Q: What does PBE+D3(BJ) give for TaWSSe₃ [P3m1, #156] (+1.5% biaxial strain in the (0001) plane)?
A: The volume is 20.5 Å³ per atom.

Task: estimate the r²SCAN result for Hf2ZrNbO8 [Pmm2] (remark: doubtful: it includes the strain energy of another functional's geometry).
Answer: ΔEf -3.52 eV atom⁻¹

Task: estimate the HSE06@PBE result for anti-Ruddlesden–Popper Ca4As2O [I4/mmm] (-1% uniaxial strain along [001]).
Answer: theoretical lowest direct bandgap 2.373 eV

Q: What does LDA give for fluorite-type SiO₂?
A: The volume is 7.7 Å³ per atom.
Experimentally, SiO2 (P3221) has a volume of 12.56 Å³/atom (diffraction).

Q: What does PET-OMat-S (machine-learned potential) give for Gd₂MnAlO₆ [R3̄, #148]?
A: The lowest optical-branch frequency at the BZ center (negative for an imaginary mode) is -580.4 1/cm.

Task: estimate the GGA-PBEsol result for NaLi2F3 [P2/m] (-0.5% biaxial strain in the (010) plane).
Answer: theoretical band gap 7.55 eV

Q: What does PBE+U give for Gd₆PtAg₁₂Al₄ [Im3̄m, #229]?
A: The maximum local spin moment is 6.990 Bohr magnetons.

Q: What does GGA-PBEsol give for LuYIn2O6 [P3m1] (at 9 GPa)?
A: The electron effective mass m* is 0.30 m_0.

Q: What does r²SCAN give for TiSn₃S₇Te [R3m, #160]?
A: The theoretical band gap is 0.23 eV.

Task: estimate the GGA-PBEsol result for SnGe [F-43m] (at 3 GPa).
Answer: volume 27.4 Å³ per atom

Task: estimate the GGA-PBEsol result for an atomically thin sheet of ordered MoVSe₁.₅Te₂.₅.
Answer: theoretical band gap 0.00 eV

Task: estimate the GGA-PBEsol result for HfSi₃O₈ [C2, #5] (at 9 GPa).
Answer: ρ 5.716 g/cc, mean NN distance 1.662 Å and mean distance d_avg of the 4 nearest atoms from the Hf site 2.070 Å

Task: estimate the GGA-PBE result for Be₁₂Pt [I4/mmm, #139].
Answer: unit cell dimension a 7.244 Å, c 4.184 Å, ρ 4.587 g/cc, mean NN distance 2.159 Å, minimum distance from Be to its nearest neighbors 2.092 Å and largest Be–ligand distance in the first coordination shell 2.604 Å
As measured, it has a = 7.237, c = 4.252 Å (ThMn12 type) and a density of 4.521 g/cm³ (X-ray density).

Q: What does PET-MAD-S 1.6 (machine-learned potential) give for geikielite (MgTiO3) [R-3] (at 10 GPa) (remark: without LO-TO splitting)?
A: The highest Γ-point phonon frequency is 738 1/cm.
When MgTiO3 (R-3) at ambient pressure is measured, the highest zone-centre phonon is 714 cm⁻¹ (powder, 293 K, Raman spectroscopy).

Task: estimate the PBE+D3(BJ) result for Al2O3 [R-3] (+2% uniaxial strain along [0001], other dimensions held).
Answer: static dielectric constant 9.8
As measured, unstrained Al2O3 (phase not stated) has a static permittivity of 9.9 (at 10 GHz).

Q: What does LDA give for an atomically thin sheet of HfZrMoSe₆?
A: The near-Fermi-level density of states (DOS, window half-width ≈ 0.2 eV) is 0.548 states/eV per atom, the electron spin polarization in an energy window around EF is 15.61 % and the maximum local spin moment is 1.009 Bohr magnetons.